First-principles data

- TiMoPt4Ag2 in P-4m2: SevenNet-0 (machine-learned potential) formation energy -0.3 eV/atom
- LaRu2Si in Cmcm, no. 63: PBEsol lattice constant a 4.296 Å, lattice constant b 16.25 Å, lattice constant c 4.258 Å, density 8.248 g/cm³, mean distance to the nearest neighbour 2.550 Å
- IrMo3Rh4 in Cmm2, no. 35: PET-OMat-S (machine-learned potential) formation energy -0.1 eV/atom
- NiTi in P31m, +1% uniaxial strain along [0001]: PBEsol calculated band gap 0.0 eV; vs experiment: unstrained NiTi (phase not stated): band gap = 0 eV (metallic, no gap)
- BeCu3S4 in P-43m: r2SCAN density of states within about 0.2 eV of the Fermi level 0.536 states/eV per atom, shear modulus (Hill average) 33.22 GPa, Young's modulus (Hill average) 89.03 GPa, elastic constant C11 124.4 GPa, elastic constant C12 76.82 GPa, elastic constant C44 41.56 GPa
- ZnGaAlSe3Te in P1: HSE06 (remark: doubtful: it includes the strain energy of another functional's geometry) formation energy -0.8 eV/atom
- Ge2Nb in I4/mmm, no. 139: HSE06 density of states within about 0.2 eV of the Fermi level 0.252 states/eV per atom, mean Fermi velocity 8.433 10⁵ m/s
- CaCu2O3 in Pmmn, -1.5% uniaxial strain along [100]: HISS volume 12 Å³/atom
- Fe2PdTi3 in P4/mmm, no. 123, (001)-plane biaxial strain: +1%: r2SCAN lattice constant a 2.920 Å, lattice constant c 9.708 Å, density 7.255 g/cm³, mean distance to the nearest neighbour 2.584 Å, shortest distance from Pd to its first shell of neighbours 2.790 Å, longest distance from Pd to its first shell of neighbours 2.920 Å
- MoNi2 in P6_3/mmc, no. 194: SCAN (remark: doubtful: it includes the strain energy of another functional's geometry) formation energy 0.0 eV/atom
- ordered PtTe0.5Se0.5 in P4/mmm, no. 123: PBEsol calculated band gap 0.0 eV
- CoNiSn6 in R-3, no. 148: SevenNet-0 (machine-learned potential) lowest optical phonon at the zone centre (negative if imaginary) 12.35 cm⁻¹
- Cd6SSe4Te in P3m1: MACE-MPA-0 (machine-learned potential) volume 31 Å³/atom
- Ti3VO8 in C222, -2.25% biaxial strain in the (100) plane: LDA (remark: doubtful: the cells may differ in a second way, such as a distortion that only some of them made, so their differences needn't come from the stated change) density of states within about 0.4 eV of the Fermi level 0.339 states/eV per atom, spin polarisation near the Fermi level 72.74 %, largest spin moment on one atom 0.781 μB
- 3R-CCl2Lu2, [1-100] axis strained uniaxially by -1%: TASK hole mass (harmonic mean over directions) 1.131 m_e
- Pt2Si2U in I4/mmm, no. 139: r2SCAN net magnetic moment 0.0 μB/atom
- SrMoS3 in Pm-3m: PBEsol bulk modulus 99 GPa
- B2Ga5InP8 in R3m, no. 160, uniaxially strained by +1.6% along [0001], zero transverse strain: r2SCAN energy relative to the unstrained cell 3.196 meV/atom, uniaxial stress, positive in tension 3.430 GPa
- AsF6RbTl2 in Fm-3m, no. 225: r2SCAN mean electron effective mass 0.75 m_e
- As2CdLa2O2Zn in P-4m2, no. 115: PBEsol volume 19 Å³/atom
- Mg2O4Pd in Cmmm, no. 65: RS-DDH calculated band gap 3.9 eV
- GeIr in Pnma, no. 62: WC volume 16 Å³/atom; vs experiment: volume = 15.37 Å³/atom (diffraction)
- Nb2ReS3Se3 in P3m1, no. 156: r2SCAN+D3(BJ) volume 20 Å³/atom
- HgNaTe in C2/m, no. 12: PBEsol density 6.168 g/cm³, mean distance to the nearest neighbour 2.797 Å, lattice constant a 7.987 Å, lattice constant b 5.741 Å, lattice constant c 8.256 Å, β of the conventional cell 92.64 °